First-principles data

Formula  Space group  Case  Method  Remark  Result  experiment
InSc₃N₄  #166  -0.75% strain applied along the [11̄00] axis  CHGNet 0.3.0 (machine-learned potential)  -  energy relative to the unstrained cell 0.346 meV/atom; uniaxial stress, positive in tension -1.202 GPa  -
In6AlBN8  P-42m  -  MACE-MPA-0 (machine-learned potential)  -  bulk modulus 132 GPa  -
2H-AlP  -  (0001)-plane biaxial strain: -1%  PBEsol  without LO-TO splitting  top optical phonon 442 cm⁻¹  -
HgBr  Fm-3m  -  LDA  -  calculated band gap 0.00 eV  -
AlSb  -  -  PBEsol  -  density 4.208 g/cm³; mean distance to the nearest neighbour 2.671 Å; lattice constant a 6.169 Å; mean distance from the Al site to its 4 nearest neighbours 2.671 Å  density 4.22 g/cm³ (zincblende), a = 6.136 Å (sphalerite, 298 K)
W₃TaSi₈  #71  -  PW91  -  calculated band gap 0.00 eV  -
antifluorite K₂Se  -  (001)-plane biaxial strain: +3%  PBEsol  doubtful  hole mass (harmonic mean over directions) 2.921 m_e  -
IrCoGeSi  #31  -  LDA  -  density of states within about 0.2 eV of the Fermi level 0.654 states/eV per atom  -
AlCo₂Sm₆  #71  -  PBE  -  lattice constant a 9.464 Å; lattice constant b 9.777 Å; lattice constant c 10.12 Å  -
Pt2SeTe  -  sheet, on the lattice of Pt2STe  LDA  without LO-TO splitting  top optical phonon 207 cm⁻¹  -
Zn₄CdMg₃O₈  #6  (001)-plane biaxial strain: +3%  PBE0@PBE  -  calculated smallest direct gap 3.560 eV  -
CdI2-type SnSe₂  -  (0001)-plane biaxial strain: -1.5%  LDA  -  volume 24.3 Å³ per atom  unstrained SnSe2 (P-3m1): volume 25.73 Å³/atom (diffraction)
hexagonal MoP  -  (0001)-plane biaxial strain: +3.6%  PBEsol  -  density of states within about 0.2 eV of the Fermi level 0.498 states/eV per atom; mean Fermi velocity 5.171 10⁵ m/s; energy relative to the unstrained cell 41.94 meV/atom; mean in-plane stress, positive in tension 12.49 GPa  -
Zn4SnSiO8  F-43m  -  PBE  -  energy of formation -1.63 eV per atom  -
SnSi₂O₆  #5  -  PBEsol  -  bulk modulus 29 GPa  -
SnGeS₂  #123  -  PBEsol  doubtful  shear modulus (Hill average) 38.67 GPa; Young's modulus (Hill average) 96.75 GPa; elastic constant C11 112.0 GPa; elastic constant C12 66.87 GPa; elastic constant C13 13.67 GPa; elastic constant C33 170.6 GPa  -
Si3V2CN4  R-3m  -  PET-OMat-S (machine-learned potential)  -  lowest optical phonon at the zone centre (negative if imaginary) -109.9 cm⁻¹  -
corundum-type In₂O₃  -  (0001)-plane biaxial strain: +2.4%  PBE  -  hole mass (harmonic mean over directions) 2.622 m_e; energy relative to the unstrained cell 13.04 meV/atom; mean in-plane stress, positive in tension 6.640 GPa  -
Hf₂BiKO₆  #25  -  PET-OMat-S (machine-learned potential)  -  volume 14.3 Å³ per atom  -
Re₃WS₃Se₅  #6  -  PBE+D3(BJ)  -  density of states within about 0.4 eV of the Fermi level 0.357 states/eV per atom  -
CuRhAl2  P4/mmm  -  PET-OMat-S (machine-learned potential)  without LO-TO splitting  top optical phonon 320 cm⁻¹  -
ZnMg  #187  ε_biax = +1.5% in the (0001) plane, all other strains zero  PBEsol  -  lowest optical phonon at the zone centre (negative if imaginary) 160.2 cm⁻¹  -
Al₅GaN₄As₂  #156  -  PET-OMAD-S (machine-learned potential)  -  shear modulus (Hill average) 49.08 GPa; Young's modulus (Hill average) 129.9 GPa; elastic constant C11 172.6 GPa; elastic constant C12 93.30 GPa; elastic constant C13 83.10 GPa; elastic constant C33 247.2 GPa  -
GaEu₃Na₃As₄  #186  -  PBE+U  -  net moment 0.64 μB per atom  -